DFT results

compound; symmetry; method; remark; result; experiment
Li2Pd3B; P4332; PBE+D3; -; formation enthalpy -0.47 eV/atom; -
MoBr3; Pmmn; PET-OMat (a learned potential that was trained on PBE), at its own relaxed structure and not DFT's; in space group P6_3/mcm; formation enthalpy -0.58 eV/atom; MoBr3 (phase not stated): formation enthalpy -284 kJ/mol, or -0.736 eV/atom (298 K)
wolframite-type manganese tungsten oxide; -; optB86b-vdW; -; atomic volume 11.3 Å³/atom; volume 11.50 Å³/atom (diffraction)
PbF2; Fm-3m; revPBE+D3; -; "elastic tensor component C33 99.0 GPa; elastic tensor component C44 19.6 GPa; elastic tensor component C66 19.6 GPa"; C44 24.54 GPa (cubic, single crystal, 300 K)
lanthanum copper oxyselenide; No. 129; DFT-PBE; -; formation enthalpy -2.01 eV/atom; -
delafossite CuInO2; R-3m; r2SCAN+D4; -; maximum phonon frequency at Γ with the non-analytical term correction 722 cm^-1; -
GdPd3; No. 221; AM05; -; atomic volume 16.9 Å³/atom; volume 16.98 Å³/atom (diffraction)
zinc monoxide; -; DFT-PBE; the highest polar mode's; TO phonon frequency at Γ 365 cm^-1; zone-centre TO phonon 381 cm⁻¹ (single crystal, A1, Raman spectroscopy)
NbNi3; No. 59; PBE0; -; "a-axis lattice constant 4.219 Å; unit-cell edge length b 5.025 Å; lattice constant c 4.502 Å"; a = 4.26, b = 5.116, c = 4.565 Å (diffraction, on the paper's own axes)
platinous sulfide; No. 131; HSE06, corrected for spin-orbit coupling; -; formation enthalpy -0.59 eV/atom; formation enthalpy -81.6 kJ/mol (cooperite)
CsCl-type caesium bromide; -; DFT (r2SCAN); -; a-axis lattice constant 4.324 Å; a = 4.3 Å (298 K)
zirconium silicon sulfide; No. 129; B3LYP; -; formation enthalpy -1.21 eV/atom; -
MAX-phase Ti2GeC; -; vdW-DF-cx; -; "elastic tensor component C33 308 GPa; elastic tensor component C44 129 GPa; elastic tensor component C66 110 GPa"; -
anosovite-type tritantalum pentanitride; -; DFT (LDA); without LO-TO splitting; top zone-centre optical mode 899 cm^-1; Ta3N5 (orthorhombic Ta3N5, Cmcm): highest zone-centre phonon 910 cm⁻¹ (film, 300 K, Raman spectroscopy)
rock-salt hafnium(IV) carbide; No. 225; r2SCAN+rVV10; -; "G_iso 198 GPa; isotropic modulus of elasticity E 470 GPa; Poisson's ratio of a randomly oriented polycrystal 0.186; elastic tensor component C11 534 GPa; elastic tensor component C12 108 GPa; elastic tensor component C13 108 GPa"; shear modulus 193 GPa (300 K), Young's modulus 428 GPa (nanoindentation), Poisson's ratio 0.18 (298 K), C11 500 GPa (B1 NaCl, 298 K), C12 114 GPa (B1 NaCl, 298 K)
SiP2O7; Pa-3; DFT (LDA); -; atomic volume 11.1 Å³/atom; SiP2O7 (P21/c): volume 11.01 Å³/atom (diffraction)